DFT results

- pyrite-type OsS2: PET-MAD-S 1.6 (machine-learned potential) volume 15 Å³/atom; vs experimental value: volume = 14.79 Å³/atom (diffraction)
- La3YAl4O12 [Im-3m]: GGA-PBEsol lattice constant a 7.496 Å, density 6.352 g/cm³, mean distance to the nearest neighbour 2.028 Å, shortest distance from O to its first shell of neighbours 1.874 Å, longest distance from O to its first shell of neighbours 1.874 Å